{"compound": "Al2As2Ga3P3", "space_group": "No. 44", "method": "MACE-MPA-0 (machine-learned potential)", "bulk modulus B_0 [GPa]": 83}
{"compound": "HfMgNa2Te4", "space_group": "No. 10", "method": "DFT-r2SCAN", "remark": "without LO-TO splitting", "ω_max(Γ) [1/cm]": 225}
{"compound": "WF3", "space_group": "C2/m", "system": "+0.8% biaxial strain in the (001) plane", "method": "TM", "calculated direct band gap [eV]": 0.570}
{"compound": "LaAl3", "space_group": "R-3m", "method": "optB86b-vdW", "E_f [eV atom⁻¹]": -0.42, "measured": "LaAl3 (P63/mmc): formation enthalpy -176 kJ/mol, or -0.456 eV/atom (powder, direct calorimetry)"}
{"compound": "MoIr7", "space_group": "Fm-3m", "method": "DFT-r2SCAN", "E_f [eV atom⁻¹]": -0.13}
{"compound": "Ag8Au2InSb", "space_group": "No. 12", "system": "under 5 GPa", "method": "DFT-PBEsol", "V/N [Å³/atom]": 17.0}
{"compound": "Ti6InSn", "space_group": "P-6m2", "system": "on the lattice of Ti6InGe", "method": "DFT-r2SCAN", "electronic density of states near the Fermi level (within about 0.2 eV) [states/eV per atom]": 0.755}
{"compound": "Li4P2Sr", "space_group": "No. 166", "method": "DFT-r2SCAN", "E_f [eV atom⁻¹]": -0.98}